Calculated properties

r2SCAN+rVV10 gives monoclinic hexatitanic acid in C2/m a cell volume per atom of 11.9 A^3/atom.
HSE predicts that Ba2AgO3 in Immm has a cell volume per atom of 18.1 A^3/atom.
GGA-PBE gives triclinic B2 Ir1 P5 Si1 in P1 a cell volume per atom of 14.3 A^3/atom.
r²SCAN predicts that orthorhombic As1 Mn1 Nb1 O2 in Ama2 has a cell volume per atom of 15.4 A^3/atom.
r²SCAN gives rhombohedral K₄Cr₅O₁₀ (potassium chromium oxide) in R-3m a cell volume per atom of 11.8 A^3/atom.
GGA-PBE gives wurtzite lanthanum nitride a cell volume per atom of 22.1 A^3/atom. In experiments on LaN (Fm-3m), the volume is 18.62 Å³/atom (diffraction).
r2SCAN+rVV10 predicts that Ca3Bi2 in Cmc21 has a cell volume per atom of 34.1 A^3/atom.
r²SCAN gives RbSrRuO4 in P4/nmm a cell volume per atom of 14.7 A^3/atom.
r2SCAN+rVV10 gives triclinic Rb₅Nb₄VO₁₅ (rubidium niobium vanadium oxide) in P1 a cell volume per atom of 15.4 A^3/atom.
r2SCAN+U predicts that monoclinic NaFe₂F₆ (sodium iron fluoride) in P2 has a cell volume per atom of 12.5 A^3/atom.
r²SCAN gives monoclinic La1 Mg1 Na1 O6 Te1 in P2₁/m a cell volume per atom of 12.1 A^3/atom.
r2SCAN+rVV10 gives RbRhPb3 in P63/mmc a cell volume per atom of 29.0 A^3/atom.
r²SCAN gives monoclinic intermetallic Ba₉Sr₄₀Zn₂₆ in P2/m a cell volume per atom of 41.8 A^3/atom.
r²SCAN predicts that rhombohedral CoPdH₂ (cobalt palladium hydride) in R-3m has a cell volume per atom of 8.3 A^3/atom.
GGA-PBE predicts that cubic CsCr₂F₆ (cesium chromium fluoride) in Fd-3m has a cell volume per atom of 16.6 A^3/atom.
r²SCAN predicts that cubic intermetallic MgHfFe₄ in F-43m has a cell volume per atom of 14.2 A^3/atom.
r2SCAN+U gives orthorhombic iron(III) vanadate in C222₁ a cell volume per atom of 20.9 A^3/atom. When FeVO4 (Cmcm) is measured, the volume is 11.86 Å³/atom (diffraction).
r²SCAN predicts that cubic NaSrFe₂O₆ (sodium strontium iron oxide) in Fm-3m has a cell volume per atom of 10.6 A^3/atom.
GGA-PBE predicts that orthorhombic intermetallic K₃Au₅In in Imma has a cell volume per atom of 27.0 A^3/atom. Experiment gives K3Au5In (Imma) a volume of 25.80 Å³/atom (293 K, diffraction).
r²SCAN gives Na3RuO3 in Cmcm a cell volume per atom of 14.4 A^3/atom.
r2SCAN+rVV10 gives K2PdBr6 in Fm-3m a cell volume per atom of 29.3 A^3/atom.
r2SCAN+rVV10 predicts that CsAgPdBr6 in F-43m has a cell volume per atom of 31.9 A^3/atom.
r²SCAN gives orthorhombic GdMnB₂ (gadolinium manganese boride) in Pnma a cell volume per atom of 12.6 A^3/atom.
r2SCAN+U predicts that monoclinic Na₂CrTcO₆ (sodium chromium technetium oxide) in P2₁/c has a cell volume per atom of 10.5 A^3/atom.
r²SCAN gives CoNi3H in Pm-3m a cell volume per atom of 9.0 A^3/atom.
r²SCAN predicts that hexagonal Hf₆OsSb₂ (hafnium osmium antimonide) in P-62m has a cell volume per atom of 21.1 A^3/atom.
r2SCAN+rVV10 predicts that monoclinic palladium diselenide has a cell volume per atom of 20.4 A^3/atom. When PdSe2 (Pbca) is measured, the volume is 21.20 Å³/atom (diffraction).
r²SCAN predicts that orthorhombic intermetallic K₃Au₅Pb in Imma has a cell volume per atom of 26.5 A^3/atom.
r2SCAN+U gives Cs2Co2O5 in Pmma a cell volume per atom of 19.2 A^3/atom.
HSEsol gives tetragonal B2 Be1 S4 in I-42m a cell volume per atom of 13.6 A^3/atom.
r2SCAN+rVV10 gives MnO(OH) in Pnma a cell volume per atom of 8.6 A^3/atom. When MnO(OH) (Pnma) is measured, the volume is 8.72 Å³/atom (diffraction).
r²SCAN gives hexagonal intermetallic NaPd in P-6m2 a cell volume per atom of 17.1 A^3/atom.